Computed values

Compound & Symmetry & Method & Remark & Calculated energy band gap [eV] & lab value \\
\hline
PbO & P4/nmm & DD-r2SCANH with spin-orbit coupling & - & 2.71 & band gap = 1.9 eV (litharge (α, tetragonal)) \\
In$_4$GeTe$_3$Se & Pa$\bar{3}$ & hybrid DFT (HSE06) & - & 1.28 & - \\
ordered Hf$_{0.5}$Zr$_{0.5}$O$_2$ & P2$_1$2$_1$2$_1$ & DD-RSH-CAM with spin-orbit coupling & - & 6.32 & - \\
Ag15CuBe8Ge8O32 & C2 & hybrid DFT (HSE06) & - & 1.62 & - \\
Y$_2$AlGe & P2$_1$/m & DFT (r2SCAN) & - & 0.00 & - \\
Er$_2$Ti$_2$O$_7$ & Fd$\bar{3}$m & hybrid DFT (HSE06) & 4f levels left out & 4.53 & - \\
HgVO3 & P-1 & hybrid DFT (HSE06) & - & 3.00 & - \\
K$_2$TiO$_3$ & Cmcm & hybrid DFT (HSE06) & - & 5.19 & - \\
zinc-blende BeSe & F-43m & evGW0 & - & 4.20 & band gap = 4.2 eV \\
Cs2NaYH3F3 & R3m & hybrid DFT (HSE06) & - & 5.23 & - \\
titanite-type CaSi$_2$O$_5$ & C2/c & hybrid DFT (HSE06) & - & 6.95 & - \\
Hf4Zr2TlPbB10 & P3m1 & DFT (r2SCAN) & - & 0.00 & - \\
La$_4$Gd$_2$O$_9$ & C2/m & hybrid DFT (HSE06) & - & 4.94 & - \\
vacancy-ordered double perovskite cesium hexaiodotitanate & - & HSE06 with spin-orbit coupling & - & 1.71 & optical gap = 1.02 eV (powder, indirect optical onset) \\
Ba5Cr2O7 & Immm & hybrid DFT (HSE06) & - & 1.95 & - \\
CeBC & Cmcm & DFT (r2SCAN) & - & 0.00 & - \\
IrSi$_2$ & C2/m & DFT (PBEsol) & - & 0.00 & - \\
BaLaInSiO$_6$ & F$\bar{4}$3m & hybrid DFT (HSE06) & - & 4.55 & - \\
RbAg2VSe3S & C2 & G0W0 with spin-orbit coupling & - & 1.64 & - \\
β-GeS$_2$ & P2$_1$/c & hybrid DFT (HSE06) & - & 3.47 & GeS2 (amorphous): optical gap = 3.15 eV \\
Cu3Ga3Si5P8S4 & I-4 & hybrid DFT (HSE06) & - & 1.89 & - \\
MgInF$_3$ & Pm$\bar{3}$m & DFT (r2SCAN) & - & 3.15 & - \\
Ta$_2$FeNiGe$_2$ & I$\bar{4}$2d & DFT (r2SCAN) & - & 0.78 & - \\
CeTh$_3$O$_8$ & R$\bar{3}$m & hybrid DFT (HSE06) & - & 3.51 & - \\
Mg3Te2Se & Cmc21 & hybrid DFT (HSE06) & - & 3.37 & - \\
Mn2Fe2NiBi4 & C2/m & DFT (r2SCAN) & - & 0.00 & - \\
HgBe$_2$Se$_3$ & C222$_1$ & an optimally tuned hybrid with spin-orbit coupling & - & 2.78 & - \\
Hf3PbC2 & P63/mmc & DFT (r2SCAN) & - & 0.00 & - \\
La$_{11}$Ni$_8$Sb$_{11}$ & C2 & hybrid DFT (HSE06) & - & 0.13 & - \\
LiPd$_6$Pb & P6$_3$/mmc & DFT (r2SCAN) & - & 0.00 & - \\
NaSiAsTe & Pca2$_1$ & hybrid DFT (HSE06) & - & 2.13 & - \\
LiBa$_4$Ta$_3$N$_8$ & P2$_1$/c & hybrid DFT (HSE06) & - & 3.29 & - \\